Calculated properties

| Crystal | Space group | System | experiment | Method | Computed band gap [eV] |
|---|---|---|---|---|---|
| cubic Sn2Ir(311) slab | Fm-3m, #225 | slab thickness = 5.7 Å | bulk Sn2Ir (Fm-3m): band gap = 0 eV (a metal, no gap) | HSE06 | 0.00 |
| MgY3N | - | (10-10) film, about 8 Å thick ({211} on the underlying cubic axes), with Sc for the outermost Y | - | PBEsol | 0.00 |
| orthorhombic SnGeTe2 | Pmc21, #26 | two-dimensional crystal, layer count 1 | - | LDA | 0.85 |
| orthorhombic AlTaB(001) slab | Cmcm, #63 | slab thickness = 4.6 Å | - | HISS | 0.00 |
| orthorhombic ScY2N3(010) slab | Immm, #71 | slab thickness = 4.8 Å | - | HISS | 2.14 |
| tetragonal AuPtCa2 | P4/mmm, #123 | - | - | HSE06 | 0.00 |
| rhombohedral Bi2Te3 | R3m, #160 | two-dimensional crystal, 3 layers thick | Bi2Te3 (rhombohedral tetradymite, R-3m): band gap = 0.14 eV (film, 10 layers, 300 K, ARPES) | rVV10 | 0.37 |
| Ba2HgAsSb | P21/m | - | - | HSE06 | 0.74 |
| trigonal CoSrO6At(11-20) slab | P312, #149 | slab thickness = 5.2 Å | - | HSE06 | 2.40 |
| tetragonal Au3Y2Ca(101) slab | P4/mmm, #123 | slab thickness = 10.1 Å | - | PBEsol | 0.00 |
| monoclinic ZrScSr2O6 | P21/c, #14 | - | - | HSE06 | 0.00 |
| Ti5WZn2 | I4/mmm | (100) surface, 4.5 Å film | - | HISS | 0.00 |